DFT results

When gallium tin antimonide (GaSn2Sb) in I-42d, tetragonal is calculated with PBEsol, the lowest optical phonon at the zone centre (negative if imaginary) is 38.92 cm⁻¹.

When a (11-20) slab of potassium barium antimonide (KBaSb) in P63/mmc, hexagonal (8.9 Å film) is calculated with PBEsol+D3, the electron affinity is 2.64 eV.

We ran r2SCAN on the (111) surface of La6NiSn2 in Fm-3m (5.9 Å film) and found that its density of states within about 0.2 eV of the Fermi level is 1.319 states/eV per atom.

When a substitutional magnesium impurity at the titanium site in B11 AgTi in P4/nmm, tetragonal (1 in 16) is calculated with r2SCAN, the density of states within about 0.4 eV of the Fermi level is 0.529 states/eV per atom.

When a thin film exposing the (0001) face of CoNi2 intermetallic (about 12 Å thick ({111} on the underlying cubic axes), with Fe for the outermost Ni) is calculated with BLYP, the net magnetic moment is 1.62 μB per atom.

When Mg3La3AuIn2 intermetallic in P-62m, hexagonal is calculated with PET-OMat-S (machine-learned potential), the elastic constant C44 is 32.79 GPa, the Poisson's ratio (Hill average) is 0.315, the longitudinal speed of sound in a polycrystal is 3.514 km/s, the transverse speed of sound in a polycrystal is 1.828 km/s and the elastic Debye temperature is 201.2 K.

We ran WC on AgIn4 intermetallic in I4/mmm, tetragonal and found that its lowest optical phonon at the zone centre (negative if imaginary) is 15.93 cm⁻¹.

When the (11-20) surface of Ti4C3O in R-3m (6.1 Å film) is calculated with r2SCAN, the surface energy is 3.27 J/m².

We ran PET-OMat-S (machine-learned potential) on the neutral nickel vacancy in La2YNi intermetallic in Pnma, orthorhombic (32-atom cell, from the pure elements) and found that its formation energy is 1.09 eV.

We ran PET-MAD-S 1.6 (machine-learned potential) on Sc3TiIr4 in P4/mmm and found that its volume is 16.3 Å³ per atom.

We ran HSE06 on the BFe2SiY (100) surface in I4mm, tetragonal (7.4 Å film) and found that its work function is 3.75 eV.

We ran MACE-MPA-0 (machine-learned potential) on BaS in F-43m and found that its volume is 43.1 Å³ per atom. As measured, BaS (Fm-3m) has a volume of 32.58 Å³/atom (diffraction).

We ran HSE06 on VNi2Al3 intermetallic in P4/mmm, tetragonal and found that its density of states within about 0.4 eV of the Fermi level is 0.295 states/eV per atom.

When strontium nickel zinc fluoride (SrNi2ZnF8) in Cmmm, orthorhombic is calculated with HSEsol (remark: doubtful), the hole mass (harmonic mean over directions) is 7.456 m_e.

We ran PBEsol on the Ag2AlBSe4 (100) surface in I-4, tetragonal (11.5 Å film) and found that its electron affinity is 4.80 eV.

We ran PBEsol+DMFT on the neutral nitrogen interstitial in Fe2CoGa intermetallic in P4/mmm, tetragonal (32-atom cell) and found that its largest lasting moment of a d shell in the paramagnet is 2.069 μB and its largest instantaneous moment of a d shell is 2.463 μB.

We ran BLYP on a (110) slab of Y2IrNi intermetallic in Fm-3m, cubic (4.8 Å film) and found that its density of states within about 0.2 eV of the Fermi level is 0.602 states/eV per atom.

When a neutral native aluminum interstitial in CaAu8Al4 intermetallic in C2/m, monoclinic (26-atom cell) is calculated with PBEsol, the density of states within about 0.4 eV of the Fermi level is 0.297 states/eV per atom.

When the neutral yttrium vacancy (next to 2 Ge, 1 S and 3 Se) in Ge2SSe3Y6 in P-1, triclinic (36-atom cell) is calculated with PBEsol, the density of states within about 0.4 eV of the Fermi level is 0.284 states/eV per atom.

When the D019 Ir3W (0001) surface (6.6 Å film) is calculated with optB88-vdW, the surface energy is 2.85 J/m².

When a (10-10) slab of yttrium gold silicide (YAuSi) in P-62m, hexagonal (18.0 Å film) is calculated with r²SCAN+rVV10+SOC, the work function is 3.05 eV.

When In2Ga2SeS3 in Fmm2 is calculated with SCAN+rVV10 (remark: doubtful: it includes the strain energy of another functional's geometry), the formation energy is -0.61 eV per atom.

We ran r2SCAN on palladium nickel germanide (PdNiGe2) in P21/m, monoclinic and found that its shortest distance between two atoms is 2.329 Å.

When a substitutional germanium impurity at the antimony site in a sheet of SbScSe3 (1 in 4) is calculated with LDA (remark: doubtful), the work function is 5.95 eV.